Q: What does HSE06 give for orthorhombic In4Co (Ibam, No. 72)?
A: The theoretical E_gap is 0.00 eV.

Q: What does HSE06 give for RbMgBiCl6 (P312)?
A: The theoretical E_gap is 4.97 eV.

Task: estimate the HSE06+D3(BJ) result for rhombohedral TiWS3Se (R3m, No. 160).
Answer: theoretical E_gap 0.00 eV

Q: What does optB86b-vdW give for orthorhombic C2N2Te (Cmce, No. 64)?
A: The theoretical E_gap is 3.13 eV.

Q: What does HSE12s give for monoclinic MgV5O12 (C2, No. 5) (uniaxial strain ε = -1% along [100])?
A: The theoretical E_gap is 1.68 eV.

Task: estimate the HSE06 result for tetragonal nickel(II) niobate (P4_2/mnm, No. 136).
Answer: theoretical E_gap 3.55 eV
As measured, NiNb2O6 (columbite-type orthorhombic, Pbcn) has a band gap of 2.2 eV.

Q: What does PBEsol give for Hg2Zn3STe4 (R3m)?
A: The theoretical E_gap is 0.00 eV.

Task: estimate the GFN1-xTB (tight binding) result for anatase (titanium(IV) oxide) (-2% (001) biaxial strain).
Answer: theoretical E_gap 1.77 eV
In experiments on unstrained TiO2 (anatase, I41/amd), the band gap is 3.2 eV (bulk).

Task: estimate the HSE06 result for rhombohedral platinum(IV) selenide (R-3m, No. 166).
Answer: theoretical E_gap 0.43 eV
Measurements on PtSe2 (1T, P-3m1) find a band gap of 0.62 eV (film, bilayer, scanning tunneling spectroscopy).

Q: What does HSE12 give for monoclinic HfTaTeSSe2 (Pm, No. 6) (+2.4% (001) biaxial strain)?
A: The theoretical E_gap is 0.00 eV.

Task: estimate the HSE12s result for LaPt2SbAs (P4/nmm).
Answer: theoretical E_gap 0.00 eV

Q: What does MGGAC give for orthorhombic PtNi5Al6 (Cmmm, No. 65)?
A: The theoretical E_gap is 0.00 eV.

Q: What does PBEsol+DMFT give for MnPtTe (R3m) (-1% uniaxial strain along [1-100])?
A: The theoretical E_gap is 0.00 eV.

Task: estimate the vdW-DF2 result for rocksalt silver monochloride (Fm-3m, No. 225).
Answer: theoretical E_gap 1.12 eV
Measurements on it find a band gap of 3.2 eV (298 K).

Task: estimate the PBEsol result for wolframite-type MgWO4 (P2/c) (-1.5% uniaxial strain along [010]).
Answer: theoretical E_gap 3.35 eV
When unstrained MgWO4 (wolframite, monoclinic, P2/c) is measured, the band gap is 4.06 eV.

Task: estimate the PBEsol result for trigonal CaRhO6Br (P312, No. 149) (+1.2% (0001) biaxial strain).
Answer: theoretical E_gap 0.31 eV

Q: What does rev-vdW-DF2 give for triclinic In4BiAs2 (P1, No. 1)?
A: The theoretical E_gap is 0.00 eV.

Q: What does HSE06+D3 give for AlPSiS (P3m1)?
A: The theoretical E_gap is 1.87 eV.

Task: estimate the MS1 result for hexagonal scandium monoantimonide (P6_3/mmc, No. 194) (wurtzite-type initial configuration).
Answer: theoretical E_gap 0.00 eV

Q: What does HSE06+D3 give for orthorhombic BNH5Br (Cmc2_1, No. 36) (using the BNH5Cl cell parameters)?
A: The theoretical E_gap is 6.62 eV.

Q: What does DSH give for hexagonal SbSeCl (P6_3mc, No. 186)?
A: The theoretical E_gap is 1.74 eV.

Q: What does DD-RSH-CAM give for 2H-carborundum (wurtzite-type initial configuration)?
A: The theoretical E_gap is 3.41 eV.
When it is measured, the band gap is 3.2 eV (2H).

Q: What does r²SCAN give for tetragonal HgPbSe (P4/nmm, No. 129)?
A: The theoretical E_gap is 0.00 eV.

Q: What does GAM give for orthorhombic Cd2LuPt (Cmcm, No. 63)?
A: The theoretical E_gap is 0.00 eV.

Q: What does PBEsol give for monoclinic NiPtAg4Cu10 (Pm, No. 6) (uniaxial strain ε = -1.5% along [001])?
A: The theoretical E_gap is 0.00 eV.

Task: estimate the HISS result for Mg5Ag6Al (Immm).
Answer: theoretical E_gap 0.00 eV

Task: estimate the SCAN result for cubic Cs3ReH6 (Fm-3m, No. 225).
Answer: theoretical E_gap 0.00 eV

Q: What does PBEsol give for monoclinic Ru7Al3 (C2/m, No. 12) (pressurized to 2 GPa)?
A: The theoretical E_gap is 0.00 eV.

Task: estimate the PBEsol result for tetragonal TiAgGe2 (P4/nmm, No. 129) (using the HfAgGe2 cell parameters).
Answer: theoretical E_gap 0.00 eV

Q: What does DD-RSH-CAM give for NaCl-type potassium bromide (uniaxially strained by +3% along [111], zero transverse strain)?
A: The theoretical E_gap is 7.56 eV.
In experiments on unstrained KBr (NaCl structure, Fm-3m), the band gap is 7.5 eV (approximate value).

Q: What does DD-r2SCANH give for trigonal KTlZn2As2 (P-3m1, No. 164)?
A: The theoretical E_gap is 1.08 eV.

Q: What does HISS+SOC give for triclinic C10H12Sb2O4 (P-1, No. 2)?
A: The theoretical E_gap is 4.98 eV.